SrHg3Ti4O12 in R-3; HSE06; theoretical lowest direct bandgap 3.51 eV
LiGaGe2As4 in I-42m; r2SCAN; formation energy -0.25 eV atom⁻¹
Ti6ON in P-31c; r2SCAN; ⟨ε2^inter⟩ (λ = 800–2500 nm) 36.2; volume-normalized absorption cross-section of a small spherical particle in water, averaged over λ = 700–1350 nm 4.3 μm² per μm³; volume-normalized absorption cross-section of a small spherical particle in water, averaged over λ = 400–700 nm 14.0 μm² per μm³
KBe4As3(103) slab in P4/mmm; r2SCAN; surface energy σ 0.43 J/m²
Cu7Ge2(10-10) slab in P-62m; r2SCAN; surface energy σ 0.97 J/m²
SeO2 in P63/m; r²SCAN+rVV10; mean atomic volume 16.2 Å3/atom; vs observed: SeO2 (P42/mbc): volume 14.58 Å³/atom (139 K, diffraction)
AlSiCN in P3m1, gap: HSE06, wavelength: 193, period: 100, width: 30, height: 150; Meep, on r²SCAN+U with the gap of HSE06; wire-grid ER (193 nm) 18.1 dB; transmittance of the wire-grid polarizer at 193 nm 4 %
LuBO3 in C2/c; HSE06; theoretical energy gap 6.81 eV
AlPS4(001) slab in P-42c; r²SCAN+rVV10; VBM depth below vacuum 6.49 eV
Sc4Ru3Al(111) slab in Im-3m; r2SCAN; surface energy σ 1.72 J/m²
LiMg2Al3Te7 in C2; r2SCAN; mean atomic volume 32.0 Å3/atom
LuPd2Au2 in Cmmm; r2SCAN; mass density 15.00 g/cm^3; formation energy ΔEcp relative to the most competing phases 17 meV per atom; cohesive energy Ec 4.60 eV atom⁻¹; D(EF) 0.17 per eV per atom